| Crystal | Symmetry | System | Functional | Remark | Result | experiment |
|---|---|---|---|---|---|---|
| orthorhombic Cr2 O4 Sr1 | #59 | - | r2SCAN+U | - | mean atomic volume 13 Å³ per atom | volume = 12.51 Å³/atom (diffraction) |
| orthorhombic La1 Mo3 N5 | #57 | spin-paired calculation | r²SCAN | - | mean atomic volume 12 Å³ per atom | - |
| tetragonal Co2 Ge2 Mo1 Ti1 | #115 | - | r2SCAN+rVV10 | - | bulk modulus 196 GPa | - |
| MnFe2Pd | P63/mmc | - | r²SCAN | - | theoretical density 8.31 g cm⁻³; energy relative to competing phases 338 meV atom⁻¹; atomisation energy per atom 4.10 eV atom⁻¹; D(E_F) 0.64 per eV per atom | - |
| tetragonal iron indium selenide (FeIn2Se4) | #121 | - | r2SCAN+rVV10 | - | calculated band gap E_g 0.4 eV | - |
| triclinic Ca1 O8 Pb1 Sb2 | #2 | - | HSE06 | - | calculated band gap E_g 2.1 eV | - |
| CoIn2GaO6 | Amm2 | - | r²SCAN | the magnetic order is undecided | site magnetic moment (max.) 2.55 Bohr magnetons; saturation magnetisation μ_0M_s 0.00 T | - |
| Co2Fe6VO8(PO4)3 | P1 | - | r2SCAN+U | - | site magnetic moment (max.) 3.91 Bohr magnetons; saturation magnetisation μ_0M_s 0.00 T; energetic preference for ferromagnetism over the lowest-lying alternative ordering -76 meV per magnetic atom | - |